Simulation summary

## CdI2-type tin(IV) selenide
r2SCAN+rVV10 results
remark: without LO-TO splitting
highest optical phonon frequency at Γ: 250 cm⁻¹

## Ba2SiN2Cl2 (space group C2/m, monoclinic)
r2SCAN+rVV10 results
remark: without LO-TO splitting
highest optical phonon frequency at Γ: 1273 cm⁻¹

## PdFe3 (space group Fm-3m, cubic)
PET-OMat-S (machine-learned potential) results
remark: without LO-TO splitting
highest optical phonon frequency at Γ: 221 cm⁻¹

## RhCo3 (space group Cmmm, orthorhombic)
MACE-MPA-0 (machine-learned potential) results
remark: without LO-TO splitting
highest optical phonon frequency at Γ: 242 cm⁻¹

## HfSc3 (space group P-6m2)
DFT (LDA) results
remark: without LO-TO splitting
highest optical phonon frequency at Γ: 205 cm⁻¹

## Mg4As2Te (space group P-6m2, hexagonal)
revPBE+D3(BJ) results
remark: without LO-TO splitting
highest optical phonon frequency at Γ: 424 cm⁻¹

## InGa5As6 (space group R3, rhombohedral)
SevenNet-0 (machine-learned potential) results
remark: without LO-TO splitting
highest optical phonon frequency at Γ: 217 cm⁻¹

## PbSnTe2 (space group P4/mmm, tetragonal), [100] axis strained uniaxially by +0.75%
vdW-DF results
remark: without LO-TO splitting
highest optical phonon frequency at Γ: 68 cm⁻¹
lab value: unstrained Pb0.5Sn0.5Te (alloy, cubic rocksalt, Fm-3m): highest zone-centre phonon 41.13 cm⁻¹ (300 K, inelastic neutron scattering)

## ordered Hf0.5Zr0.5 (space group Pm-3m, cubic)
DFT (PBEsol) results
remark: without LO-TO splitting
highest optical phonon frequency at Γ: 158 cm⁻¹

## defect chalcopyrite CdIn2Te4 (space group I-4), -0.8% uniaxial strain along [001]
DFT (PBEsol) results
remark: without LO-TO splitting
highest optical phonon frequency at Γ: 173 cm⁻¹
lab value: unstrained CdIn2Te4 (I-42m): highest zone-centre phonon 169 cm⁻¹ (infrared reflectivity)

## HfSTe (space group P3m1, trigonal)
optB88-vdW results
remark: without LO-TO splitting
highest optical phonon frequency at Γ: 272 cm⁻¹

## galena (lead sulphide)
MS2 results
remark: without LO-TO splitting
highest optical phonon frequency at Γ: 73 cm⁻¹
lab value: highest zone-centre phonon 65 cm⁻¹ (at 300 K)

## CsCl-type BeNi, (001)-plane biaxial strain: +1.6%
DFT (PBEsol) results
remark: without LO-TO splitting
highest optical phonon frequency at Γ: 492 cm⁻¹

## SiSeH2 (space group P4/mmm, tetragonal)
DFT (PBE) results
remark: without LO-TO splitting
highest optical phonon frequency at Γ: 1356 cm⁻¹

## AlP (aluminium phosphide) (space group P6_3mc, hexagonal), in the AlAs lattice
MACE-MPA-0 (machine-learned potential) results
remark: without LO-TO splitting
highest optical phonon frequency at Γ: 344 cm⁻¹

## NbWNiSi6 (space group I4mm, tetragonal)
PET-OMat-S (machine-learned potential) results
remark: without LO-TO splitting
highest optical phonon frequency at Γ: 494 cm⁻¹

## SnPbGe2 (space group Pmm2, orthorhombic), (100)-plane biaxial strain: -1.6%
PET-OMAD-S (machine-learned potential) results
remark: without LO-TO splitting
highest optical phonon frequency at Γ: 225 cm⁻¹

## Co3Pt2 (space group C2/m, monoclinic)
EAM (force field) results
remark: without LO-TO splitting
highest optical phonon frequency at Γ: 247 cm⁻¹

## Al3PAs2 (space group P3m1, trigonal)
DFT (LDA) results
remark: without LO-TO splitting
highest optical phonon frequency at Γ: 435 cm⁻¹

## PtPdGa2 (space group P4/mmm, tetragonal)
DFT (PBE) results
remark: without LO-TO splitting
highest optical phonon frequency at Γ: 175 cm⁻¹

## LuNbMo4 (space group F-43m, cubic)
PET-OMat-S (machine-learned potential) results
remark: without LO-TO splitting
highest optical phonon frequency at Γ: 328 cm⁻¹

## Ga2BP2Sb (space group P3m1)
PET-OMAD-S (machine-learned potential) results
remark: without LO-TO splitting
highest optical phonon frequency at Γ: 556 cm⁻¹

## HfZr2Nb2N5 (space group Immm, orthorhombic)
PET-OMat-S (machine-learned potential) results
remark: without LO-TO splitting
highest optical phonon frequency at Γ: 532 cm⁻¹

## BiSbSe3, two-dimensional (2D) nanosheet
DFT (PBE) results
remark: without LO-TO splitting
highest optical phonon frequency at Γ: 195 cm⁻¹

## ordered Sn0.5Ge0.5O2 (space group Cmmm, orthorhombic)
PET-MAD-S 1.6+D3(BJ) (machine-learned potential) results
remark: without LO-TO splitting
highest optical phonon frequency at Γ: 811 cm⁻¹

## Y2ScAlO6 (space group P-6m2, hexagonal), (0001)-plane biaxial strain: -0.5%
MACE-MPA-0 (machine-learned potential) results
remark: without LO-TO splitting
highest optical phonon frequency at Γ: 805 cm⁻¹

## ordered In0.5Ga0.5As0.25Sb0.75 (space group R3m, rhombohedral)
MACE-MPA-0 (machine-learned potential) results
remark: without LO-TO splitting
highest optical phonon frequency at Γ: 215 cm⁻¹

## Fe4Ni (space group Fmmm, orthorhombic)
EAM (force field) results
remark: without LO-TO splitting
highest optical phonon frequency at Γ: 302 cm⁻¹

## Cu4NH (space group P-43m), +1.2% biaxial strain in the (001) plane
PET-OMat-S (machine-learned potential) results
remark: without LO-TO splitting
highest optical phonon frequency at Γ: 1238 cm⁻¹

## ScPb2TaO6 (space group Amm2, orthorhombic), (010)-plane biaxial strain: +1.2%
SevenNet-l3i5 (machine-learned potential) results
remark: without LO-TO splitting
highest optical phonon frequency at Γ: 685 cm⁻¹
lab value: unstrained ScPb2TaO6 (Fm-3m): highest zone-centre phonon 830 cm⁻¹ (Raman scattering)

## NiH (space group Fm-3m)
AM05 results
remark: without LO-TO splitting
highest optical phonon frequency at Γ: 658 cm⁻¹

## Sc4AlGaN6 (space group C2/m)
DFT (PBEsol) results
remark: without LO-TO splitting
highest optical phonon frequency at Γ: 660 cm⁻¹